First-principles data

With HSE06, we obtain for C14 zirconium dialuminide (#194) a volume of 17.5 Å³/atom.
With HSE06+D3, we obtain for yttrium chloride (YCl3) (#12) a lattice constant a of 6.817 Å, a lattice constant b of 11.759 Å, a lattice constant c of 6.267 Å and a cell angle β of 111.24 degrees. As measured, it has a = 6.92, b = 11.94, c = 6.44 Å (diffraction, on the paper's own axes).
With BLYP, we obtain for Cs4Ge(P2Se6)2 (#29) (remark: it relaxed far from the starting structure) a volume of 41.8 Å³/atom. Experiment gives it a volume of 32.01 Å³/atom (293 K, diffraction).
With PBE+D3, we obtain for 3C-silicon carbide a longitudinal speed of sound of 12.1 km/s, a transverse speed of sound of 7.67 km/s and a Debye temperature of 1144 K. Experimentally, SiC (F-43m) has a longitudinal speed of sound of 11.2 km/s (cubic) and a Debye temperature of 1200 K (3C). Experimentally, SiC (phase not stated) has a transverse speed of sound of 7.52 km/s (ceramic, 293 K, sintered).
Calculations on pyrite cobalt disulfide with r2SCAN yield an isotropic shear modulus of 65.1 GPa, an isotropic Young's modulus of 164 GPa, an isotropic Poisson's ratio of 0.263, an elastic constant C11 of 182 GPa, an elastic constant C12 of 82.4 GPa and an elastic constant C13 of 82.4 GPa.
With HSE06, we obtain for zinc-blende mercury selenide a bulk modulus of 51 GPa. As measured, it has a bulk modulus of 50 GPa.
With r2SCAN, Reuss's bound at 300 K, we obtain for AlB2-type magnesium diboride a bulk modulus of 142 GPa. When MgB2 (P6/mmm) is measured, the bulk modulus is 143.9 GPa (ceramic, resonant ultrasound spectroscopy).
With r2SCAN0, we obtain for uranium trisilicide (USi3) (#221) a spin moment of U of 1.83 μB.
Calculations on CePt2 (#227) with rVV10 yield a spin moment of Ce of 0.00 μB.
Calculations on KZn4(BO3)3 (#13) (geometry optimized with r2SCAN) with r2SCAN0 yield a calculated band gap of 5.80 eV.
With LDA, we obtain for Sc5Si3 (#193) a volume of 18.5 Å³/atom.
With r2SCAN, we obtain for iridium triarsenide (IrAs3) (#204) a lattice constant a of 8.516 Å. Measurements on it find a = 8.467 Å (diffraction).
With vdW-DF2, we obtain for rubidium calcium fluoride (RbCaF3) (#221) an elastic constant C33 of 109 GPa, an elastic constant C44 of 20.5 GPa and an elastic constant C66 of 20.5 GPa.
With LAK, we obtain for titanium aluminum carbide 312 MAX phase (remark: without LO-TO splitting) a highest zone-center phonon of 672 cm-1. Measurements on it find a highest zone-centre phonon of 663 cm⁻¹ (by Raman scattering).
With rev-vdW-DF2, we obtain for Pb4(BO3)2(SO4) (P21/c) a formation energy of -1.75 eV/atom.
With PBEsol, we obtain for 1T-chromium ditelluride a spin moment of Cr of 2.57 μB.
With PBE, we obtain for aragonite (calcium carbonate) a static dielectric constant of 12.8. Experimentally, CaCO3 (Pnma) has a static permittivity of 8.67 (aragonite, at 1 MHz).
With revTPSS, we obtain for orthorhombic strontium plumbate a volume of 15.0 Å³/atom. When it is measured, the volume is 14.54 Å³/atom (diffraction).
Calculations on β-palladium hydride with vdW-DF-cx yield a lattice constant a of 4.084 Å. When it is measured, a = 4.095 Å (powder, 100 K, X-ray diffraction).
Calculations on triclinic CuWO4 (P-1) with r2SCAN+D3 (remark: in its own antiferromagnetic order) yield a magnetic moment of 0.00 μB/atom.
Calculations on antifluorite magnesium germanide with BLYP yield a static dielectric constant of 27.4. Experiment gives it a static permittivity of 21.7.
Calculations on YCo3B2 (#191) with PBEsol yield a volume of 10.5 Å³/atom. Experimentally, it has a volume of 11.11 Å³/atom (diffraction).
With HSE06, we obtain for lithium tetraborate (Li2B4O7) (#110) (remark: of the electrons alone, at long wavelengths) a refractive index of 1.55 and a birefringence of 0.0518. When it is measured, the refractive index is 1.605 (diomignite, at 589 nm, in the basal plane) and the size of the birefringence is 0.055 (at 1014 nm).
With HSE06+D3, we obtain for antifluorite beryllium carbide a formation energy of -0.32 eV/atom. Experiment gives it a formation enthalpy of -117.2 kJ/mol (298 K).